Computed values

InCu3O2 [Pmma] by PBE → atomic volume 16.2 Å³ per atom
β-silver iodide [P63mc, no. 186] by r2SCAN → atomic volume 36.0 Å³ per atom [experiment: volume = 34.03 Å³/atom (diffraction)]
Al1 N2 Ni6 Tl1 [P4/mmm, no. 123] by MACE-MPA-0 (machine-learned potential) → atomic volume 11.4 Å³ per atom
Al2 Hf1 O6 Sr1 [Imm2, no. 44] by PBE → atomic volume 10.6 Å³ per atom
Nb1 V1 W2 [P2/m, no. 10], uniaxial strain ε = -2.4% along [010] by SevenNet-l3i5 (machine-learned potential) → atomic volume 15.9 Å³ per atom
1T-HfSe2 [P-3m1] by rev-vdW-DF2 → atomic volume 25.2 Å³ per atom
Hg6 S2 Se1 Te3 [Cm, no. 8], biaxially strained by -2% in the (001) plane by Stillinger-Weber (force field) → atomic volume 29.1 Å³ per atom
Gd1 Ru2 Zn10 [Cmcm, no. 63] by PBE+U → atomic volume 16.0 Å³ per atom
zinc-blende cadmium sulfide by Stillinger-Weber (force field) → atomic volume 24.8 Å³ per atom [experiment: volume = 24.81 Å³/atom (diffraction)]
CdZnTi2O6 [R3], +1% biaxial strain in the (0001) plane by PBEsol → atomic volume 11.1 Å³ per atom
O5 Sb1 V2 [I41/amd, no. 141] by PBE+U → atomic volume 14.3 Å³ per atom
SnSi2 [Imm2] by GFN1-xTB (tight binding) → atomic volume 25.0 Å³ per atom
Al3 Cu1 In2 O8 [Cm, no. 8] by PBE → atomic volume 11.4 Å³ per atom
ordered Hf0.25Ti0.75O2 [Pmmm, no. 47] by MACE-MPA-0 (machine-learned potential) → atomic volume 11.2 Å³ per atom
ThCr2Si2-type BaRu2As2 [I4/mmm, no. 139] by PBE → atomic volume 21.8 Å³ per atom
ordered W0.5Mo0.5N [Pmm2, no. 25] by MACE-MPA-0 (machine-learned potential) → atomic volume 9.9 Å³ per atom